crystal; space group; system; method; remark; work function [eV]; observed
Ge2Sr; P-3m1, trigonal; (11-20) face, thickness t = 8.2 Å; HSE06 hybrid DFT; doubtful: the k-mesh, or the interpolation on it, may be too coarse; 3.43; -
TiCo2Hg; Fm-3m; (110) surface, 8.6 Å film; DFT-LDA; -; 4.84; -
TiSi; Cmmm; (100) surface, 5.4 Å film; DFT (PBEsol); -; 3.94; -
Al2Cu; C2/m, monoclinic; (001) face, thickness t = 13.5 Å; r²SCAN+rVV10; -; 4.19; -
Au; Fm-3m; (111) surface, 9.3 Å film; DFT (PBE); -; 5.29; work function 5.33 eV (single crystal, (111) face, recommended from several methods)
HfPtSi2; Pmc21, orthorhombic; (010) face, thickness t = 6.8 Å; DFT-LDA; -; 3.13; -
LiMgPdSn-type AlCoFeV; -; (110) face, thickness t = 4.0 Å; r2SCAN meta-GGA; doubtful; 4.50; -
AlB2-type B2Mo; -; (11-20) face, thickness t = 13.6 Å; r²SCAN+rVV10; -; 5.33; -
Pt6STe5; Cm, monoclinic; (010) face, thickness t = 5.8 Å; DFT (PBE); doubtful; 4.60; -
RuSi3W2Zr3; Amm2, orthorhombic; (010) face, thickness t = 12.2 Å; DFT (PBE); -; 3.86; -
NbTe4W; Cm, monoclinic; atomically thin sheet, N = 3 layers; vdW-DF-C09; -; 5.12; -
NdRh2Si2; I4/mmm, tetragonal; (100) face, thickness t = 6.0 Å; DFT (PBE); -; 3.72; -
fluorite-type CoSi2; -; (111) face, thickness t = 12.3 Å; r2SCAN meta-GGA; -; 5.16; CoSi2 (Fm-3m): work function 4.77 eV (photoemission in ultrahigh vacuum)
AlCu; P-6m2, hexagonal; (11-20) face, thickness t = 5.6 Å; DFT (PBEsol); -; 4.12; -
MoSi2-type AlAu2; I4/mmm; (001) surface, 17.5 Å film; DFT (PBEsol); -; 4.97; -
WTe2; Pmn21; sheet, 2 layers; DFT-LDA; doubtful: the result may have an error that comes from the set-up or the analysis; 3.91; WTe2 (Pmn21): work function 4.9 eV ((001) face, laser ARPES)
Hf2Se6Ti; R-3, rhombohedral; atomically thin sheet, N = 2 layers; DFT (PBE); -; 5.26; -
B2V3; P4/mbm, tetragonal; (100) face, thickness t = 5.7 Å; r2SCAN meta-GGA; -; 4.07; -
Ti2ZrCN2; I4/mmm; (110) surface, 4.4 Å film; r2SCAN meta-GGA; -; 2.57; -
Si2TiZr; Pmc21, orthorhombic; (010) face, thickness t = 15.3 Å; DFT-LDA; -; 3.98; -
MnPSe3; C2/m; sheet, 2 layers; DFT-LDA; -; 5.01; -
Sn3Te2Se4; -; sheet; DFT (PBE); -; 5.26; -
FeNiB2; -; (010) film, about 7 Å thick (on the ordered crystal's own axes), with Co for the outermost Fe; DFT (PBEsol); -; 5.05; -
Ge2Na6Zn; C2/m, monoclinic; (010) face, thickness t = 5.2 Å; DFT (PBEsol); -; 2.33; -